First-principles data

We ran r2SCAN on trigonal Zr₂GeO₆ (P3̄m1) and found that its density is 6.256 g/cm^3, its average nearest-neighbour interatomic distance is 2.083 Å, its unit cell dimension a is 3.560 Å, its cell length c is 8.490 Å and its mean distance d_avg of the 8 nearest atoms from the Ge site is 2.088 Å.
When Janus SnSSe (P3m1) is calculated with PBE+D3(BJ), the density is 5.291 g/cm^3, the average nearest-neighbour interatomic distance is 2.643 Å, the unit cell dimension a is 3.753 Å, the cell length c is 5.910 Å and the mean distance d_avg of the 6 nearest atoms from the Sn site is 2.657 Å.
We ran PET-OMAD-S (machine-learned potential) on an isolated sheet of Bi₂SeTe₂ (remark: without LO-TO splitting) and found that its highest-frequency Γ mode without LO–TO splitting is 172 cm⁻¹.
We ran PET-OMat-S (machine-learned potential) on delafossite PtCoO₂ (ε_[0001] = +3%, uniaxial) and found that its E_strained − E_unstrained is 14.40 meV atom⁻¹ and its uniaxial stress σ (positive in tension) is 14.38 GPa.
When tetragonal BaTiO₃ (P4mm) is calculated with r2SCAN+rVV10, the ΔE_f is -3.5 eV per atom. Measurements on BaTiO3 (P4mm) find a formation enthalpy of -394.8 kcal/mol, or -3.424 eV/atom.
We ran PBE on Se (P3121) (remark: doubtful: it relaxed to a cell whose proportions differ from the given one's by over 8%) and found that its Hill-averaged shear modulus G_H is 6.53 GPa, its Hill-averaged Young's modulus is 15.97 GPa, its elastic constant C11 is 7.77 GPa, its elastic constant C12 is 2.54 GPa and its elastic constant C13 is 9.47 GPa. Experimentally, it has a shear modulus of 9 GPa, a Young's modulus of 24 GPa, a C11 of 18.6 GPa (trigonal, single crystal, 298 K), a C12 of 7.1 GPa (hexagonal, single crystal, 300 K) and a C13 of 25.2 GPa (trigonal, single crystal, 298 K).
When monoclinic Li₂CO₃ (C2/m) is calculated with HSE06@PBE, the theoretical direct gap E_g,dir is 6.643 eV. In experiments on Li2CO3 (C2/c), the optical gap is 7.5 eV (roughly, between 7.1 and 7.6 eV by the onset's assumed shape, at 295 K, by reflection electron energy loss spectroscopy).
When rhombohedral SnGe₂N₄ (R3m) is calculated with PBE, the ΔE_f is 0.2 eV per atom.
When monoclinic Sc₂Ti₂O₇ (C2/m) (+1.5% axial strain along [100] at fixed cross-section) is calculated with PBEsol (remark: doubtful), the harmonic average of the effective mass of holes over crystal directions is 1.388 m₀.
When tetragonal Sc₃Y₂N₅ (I4/mmm) is calculated with PBE, the lowest optical phonon frequency at Γ (imaginary shown as negative) is 44.06 cm⁻¹.
We ran PBE on orthorhombic FeCoPdNi (Pmmm) and found that its theoretical band-gap energy is 0.0 eV.
When MnRuO3 (R3c) (+2% biaxial strain in the (0001) plane) is calculated with PBE, the cell volume per atom is 10 Å3/atom.
We ran rVV10 on Mo2S3Te (P3m1) (-1% uniaxial strain along [11-20]) and found that its unit cell dimension a is 3.304 Å, its cell length c is 12.88 Å, its density is 5.703 g/cm^3, its average nearest-neighbour interatomic distance is 2.492 Å, its smallest first-neighbour distance of molybdenum is 2.431 Å and its distance from molybdenum to the furthest atom in its first coordination sphere is 2.745 Å.
We ran PBE on cubic KTaO₃ (Pm3̄m) ((001) in-plane biaxial strain of -3%) and found that its E_strained − E_unstrained is 38.86 meV atom⁻¹ and its average in-plane stress (tensile positive) is -16.68 GPa.
We ran PBEsol on orthorhombic NbTi₂Si₆ (C222) (ε_[010] = +0.75%, uniaxial) and found that its density of states within about 0.2 eV of the Fermi energy is 0.310 states/eV per atom.
We ran WC on cubic VCoSi (F4̄3m) and found that its average electron effective mass is 0.33 m₀.
We ran PBEsol on ZnSnAl4O8 (C2/m) (+1.5% biaxial strain in the (001) plane) and found that its distance from tin to the furthest atom in its first coordination sphere is 2.286 Å and its strain along the (001) plane normal is -1.376 %.
We ran PBEsol on hexagonal ordered Cd₀.₅Zn₀.₅ (P6̄m2) and found that its lowest optical phonon frequency at Γ (imaginary shown as negative) is 61.84 cm⁻¹.
We ran LDA on rhombohedral Bi₂Te₃ (R3̄m) ((0001) in-plane biaxial strain of -0.75%) and found that its E_strained − E_unstrained is 0.820 meV atom⁻¹ and its average in-plane stress (tensile positive) is -0.542 GPa.
When monoclinic Sc₃AlB₂N₆ (Cm) is calculated with PET-MAD-S 1.6 (machine-learned potential), the cell volume per atom is 11 Å3/atom.
When trigonal ordered In₀.₅Sc₀.₅N (P3m1) (same cell size and shape as InAlN₂) is calculated with LAK (remark: doubtful), the harmonic average of the effective mass of holes over crystal directions is 0.921 m₀.
We ran PBE on orthorhombic ordered In₀.₅Ga₀.₅Te (I222) (ε_[100] = +2.25%, uniaxial) and found that its cell volume per atom is 31 Å3/atom.
We ran r2SCAN on monoclinic Si₃C (P2₁/m) and found that its ΔE_f is 0.7 eV per atom.
When monoclinic WMo₃S₄Se₄ (Pm) ((001) in-plane biaxial strain of -3%) is calculated with PBE+D3(BJ), the unit cell dimension a is 5.391 Å, the lattice parameter b is 3.116 Å, the cell length c is 12.65 Å, the density is 7.156 g/cm^3, the average nearest-neighbour interatomic distance is 2.424 Å and the smallest first-neighbour distance of selenium is 2.506 Å.